Calculated properties

Formula  Space group  Case  Method  Result  observed
PbRhLu  P-62m  no spin  r²SCAN  modulus of rigidity (G) 41.3 GPa; Young's modulus 110 GPa  -
Ba5Ru2O9Br2  P63/mmc  -  r2SCAN+rVV10  calculated density 5.13 g/cc; formation energy with respect to competing phases 58 meV per atom; E_coh per atom 5.29 eV per atom  -
AgBSe2  I-42d  -  GGA-PBE  enthalpy of formation -0.06 eV per atom  -
V3Cr2C2H4  I4/mmm  -  GGA-PBE  enthalpy of formation -0.22 eV per atom  -
ReBa2NaO6  R-3  -  GGA-PBE  calculated density 6.49 g/cc; formation energy with respect to competing phases -79 meV per atom; E_coh per atom 5.47 eV per atom  -
CsH  Cmcm  -  r²SCAN  volume 29.5 A^3/atom  CsH (Fm-3m): volume = 32.40 Å³/atom (diffraction)
ordered Ba0.5Sr0.5O  Fd-3m  -  HSE06  computed minimum vertical gap between the valence and conduction bands 3.86 eV  -
PbBr2  Fm-3m  -  HSE06  computed minimum vertical gap between the valence and conduction bands 3.85 eV  PbBr2 (Pnma): band gap = 4.1 eV (8 K, two-photon excitation spectroscopy)